* KHoTi2O6 (Pmn21): r2SCAN meta-GGA ρ 5.77 g/cm^3, formation energy ΔEcp relative to the most competing phases 51 meV/atom
* rhombohedral KLi6O6Ta (No. 166): r2SCAN meta-GGA ΔEf -2.4 eV/atom
* ZrNiBi (F-43m): r2SCAN meta-GGA room-temperature resistivity 52 uOhm cm
* orthorhombic Li2O5Ti2 (No. 37): r2SCAN meta-GGA volume per atom 14 Å^3/atom
* rhombohedral BiInSe2Te (No. 160): r2SCAN meta-GGA ΔEf -0.4 eV/atom
* orthorhombic CaHLaN2 (No. 31): r²SCAN+rVV10 volume per atom 14 Å^3/atom
* orthorhombic CrMgO4 (No. 63), temperature: 300: Boltzmann equation in PET-MAD, on a structure that the potential relaxed and DFT didn't relative weight of the Wigner coherence term in κ_lat at 300 K (BTE with an ML interatomic potential) 4 %, fraction of the scattering of heat-carrying phonons arising from four-phonon (4ph) processes at 300 K in a Boltzmann transport calculation with a machine learning interatomic potential (MLIP) 9 %, phonon MFP at 50% of cumulative κL at 300 K from the Boltzmann transport equation with an MLIP 20.7 nm
* BaCo2In6Ga3 (P6/mmm): r2SCAN meta-GGA lowest antisite pair formation energy 0.37 eV
* AuCl (I41/amd): rev-vdW-DF2 volume per atom 25 Å^3/atom
* hexagonal Ba2CaGa6 (No. 191): r2SCAN meta-GGA volume per atom 27 Å^3/atom
* tetragonal Mg7Mo5Rh8 (No. 123): r²SCAN, from the optical spectrum plasma frequency ωp of the free electrons 4.62 eV
* tetragonal Ge2Th3 (No. 127): r2SCAN meta-GGA volume per atom 27 Å^3/atom [experimental value: volume = 26.51 Å³/atom (diffraction)]
* MgGa (Cmcm): anisotropic Eliashberg theory in PBEsol superconducting transition temperature from anisotropic Eliashberg theory 0.4 K
* Be7SiN6 (Pmn21): r2SCAN meta-GGA static dielectric constant 13
* LiGa2Al3 (P4/mmm): r2SCAN meta-GGA ρ 3.92 g/cm^3, E_coh per atom 3.09 eV/atom, DOS at EF 0.284 per eV per atom
* orthorhombic CHgNS (No. 58): r2SCAN meta-GGA ρ 4.79 g/cm^3, formation energy ΔEcp relative to the most competing phases 387 meV/atom, E_coh per atom 3.69 eV/atom [experimental value: CHgNS (phase not stated): density = 5.318 g/cm³]